Computed values

| crystal | space group | system | theory | result | experimental value |
|---|---|---|---|---|---|
| CaSiN2 | I-42d | - | PBEsol, on the structure from HSE06 | electronic permittivity in PBEsol 5.05 | - |
| TlThF₅ | C2/m, no. 12 | - | r2SCAN meta-GGA | density 7.33 g/cm³; energy above competing phases 40 meV/atom; cohesive energy 5.50 eV/atom | - |
| SrSbF₅ | Pbcm, no. 57 | - | r2SCAN meta-GGA | energy of formation -3.27 eV per atom | - |
| LiPF₆ | R3̄, no. 148 | - | DFT (PBE) | energy of formation -2.72 eV per atom | formation enthalpy = -2296 kJ/mol, or -2.975 eV/atom (298.15 K) |
| Ba3MnAsF5 | P4/nmm | - | r²SCAN+U | density 5.07 g/cm³; energy above competing phases -97 meV/atom | - |
| Cs₃Sr₂Cl₇ | I4/mmm, no. 139 | - | r²SCAN0 | volume 37.9 Å³ per atom | - |
| Ca₂TiO₄ | Fd3̄m, no. 227 | - | r2SCAN meta-GGA | energy of formation -3.30 eV per atom | - |
| MgMnO2 | R-3m | - | r²SCAN+U | volume 10.2 Å³ per atom | - |
| CuFeO(PO4) | C2/c | transition: Néel | r²SCAN linear response | Curie-Weiss temperature by linear response -318 K; magnon bandwidth by linear response 144 meV; magnon speed by linear response 25.7 km/s | - |
| S₂F₂ | C2, no. 5 | - | r²SCAN+D4 | density 2.05 g/cm³; energy above competing phases 172 meV/atom | - |
| SrCrO₂ | P4/mmm, no. 123 | - | HSE06 hybrid DFT | theoretical band gap 1.94 eV | - |
| ordered FeCr₂Te₀.₅S₃.₅ | R3m, no. 160 | - | r2SCAN meta-GGA | net moment 0.29 μB per atom | - |
| Eu₂Rh₃Au | R3̄m, no. 166 | - | r2SCAN meta-GGA | energy of formation -0.56 eV per atom | - |
| TlCo₂AlO₆ | C2/m, no. 12 | - | r²SCAN+rVV10 | volume 11.0 Å³ per atom | - |
| CsCl-type CsBr | Pm-3m | - | rev-vdW-DF2 | energy of formation -1.86 eV per atom | formation enthalpy = -2.044 eV/atom (CsCl type, 298 K) |
| RbCrCl₃ | C2/c, no. 15 | - | r²SCAN+U+rVV10 | theoretical band gap 1.56 eV | - |
| Ra₂SbBr | R3̄m, no. 166 | - | HSEsol | energy of formation -1.58 eV per atom | - |
| K₂TcH₉ | R32, no. 155 | - | r2SCAN meta-GGA | theoretical band gap 5.72 eV | - |
| TmNiBeSi | Cmcm | - | DFT (PBE) | volume 14.9 Å³ per atom | - |
| Hg₂Te₂O₇ | Imm2, no. 44 | - | r²SCANh | energy of formation -0.72 eV per atom | - |
| Na₃Fe₂S₄ | I222, no. 23 | - | r2SCAN meta-GGA | energy of formation -0.99 eV per atom | - |
| enargite-type Cu₃PS₄ | - | - | r2SCAN meta-GGA | density 4.24 g/cm³; energy above competing phases -77 meV/atom; cohesive energy 3.73 eV/atom | - |
| AgBiTe2 | R-3m | - | HISS | theoretical band gap by HISS 0.45 eV; theoretical excess of the least direct gap over the band gap by HISS 1.11 eV | AgBiTe2 (rocksalt (B1), Fm-3m): band gap = 0.3 eV |
| Rb₃FeF₆ | Fm3̄m, no. 225 | - | spin-polarised G0W0@r²SCAN | margin from the conduction edge up to the lowest empty d level by G0W0 from r2SCAN 0.00 eV | - |
| La₂Y₄NiAl₂ | Immm, no. 71 | - | r2SCAN meta-GGA | energy of formation -0.27 eV per atom | - |
| LaTb₃O₆ | R3, no. 146 | - | r2SCAN meta-GGA | energy of formation -3.78 eV per atom | - |
| Bi₂TeSe₂ | R3m, no. 160 | - | r²SCAN+rVV10 | energy of formation -0.39 eV per atom | Bi2TeSe2 (R-3m): formation enthalpy = -128 kJ/mol |
| Cu₂NiO₄ | P1̄, no. 2 | - | r²SCAN+U | volume 10.3 Å³ per atom | - |
| CoMn2O6 | C2/m | - | r²SCAN+U | density 5.19 g/cm³; energy above competing phases 68 meV/atom | - |
| ordered Ba₀.₅Sr₀.₅HgO₂ | P3̄m1, no. 164 | - | r²SCAN+rVV10 | volume 21.5 Å³ per atom | - |
| AuCu3-type LaPd₃ | - | - | r2SCAN meta-GGA | bulk modulus 119 GPa | - |
| TlCrF3 | I4/mcm | - | r²SCAN+U | energy of formation -2.42 eV per atom | - |